Calculated properties

κ-Fe3AlC (Pm-3m) / PBEsol (remark: doubtful) / volume 10.1 Å³/atom
rutile (TiO2) / SevenNet-l3i5+D3(BJ) (machine-learned potential) / volume 10.5 Å³/atom; vs experiment: volume = 10.39 Å³/atom (300 K, diffraction)
GeSiC (#44) / PBE+D3(BJ) / volume 14.3 Å³/atom
SrHfZn4Sb4 (#10) / PBEsol / volume 23.1 Å³/atom
CaF2-type CoSi2 / PBEsol / volume 12.5 Å³/atom; vs experiment: volume = 12.87 Å³/atom (diffraction)
Be3ZnO4 (#38) / SevenNet-0 (machine-learned potential) / volume 8.6 Å³/atom
zinc blende MgSe / r²SCAN+D3(BJ) / volume 25.9 Å³/atom
YGaAl2N4 (#12) / r²SCAN / volume 10.2 Å³/atom
cubic spinel ZnIn2S4 / PBEsol / volume 21.1 Å³/atom; vs experiment: volume = 21.21 Å³/atom (diffraction)
Cu3Ni (#221) / MACE-MPA-0 (machine-learned potential) / volume 11.7 Å³/atom
In4PAs3 (Cm) / r²SCAN / volume 27.8 Å³/atom
scotlandite (PbSO3) / PBEsol / volume 14.5 Å³/atom; vs experiment: volume = 14.77 Å³/atom (diffraction)
wurtzite ZnSe (P63mc) / PBEsol / volume 22.4 Å³/atom; vs experiment: volume = 22.39 Å³/atom (diffraction)
Li2BaMgAs2O8 (#147) / PBEsol / volume 12.1 Å³/atom
Sn2PbTe3 (C2/m) / r²SCAN / volume 33.2 Å³/atom
Hf3SSe5 (#8) / PET-OMat-S+D3(BJ) (machine-learned potential) / volume 23.9 Å³/atom
Mg5HgSTe5 (#8) / MACE-MPA-0 (machine-learned potential) / volume 33.0 Å³/atom
LiOsO3 (#167) / MACE-MPA-0 (machine-learned potential) / volume 10.0 Å³/atom
CsKPt4Se6 (#160) / PET-MAD-S 1.6 (machine-learned potential) / volume 27.6 Å³/atom
Cs2PdPt2Se4 (#69) / rev-vdW-DF2 / volume 29.3 Å³/atom
InAlGa4As6 (P3m1) / GFN1-xTB (tight binding) / volume 23.7 Å³/atom
Cs3TaO8 (I-42m) / optB86b-vdW / volume 18.7 Å³/atom
Bi3SbO4Br4 (#107) / PBE+D3(BJ) / volume 20.7 Å³/atom
Bi2InSbS2Te4 (#6) / SevenNet-l3i5+D3(BJ) (machine-learned potential) / volume 29.0 Å³/atom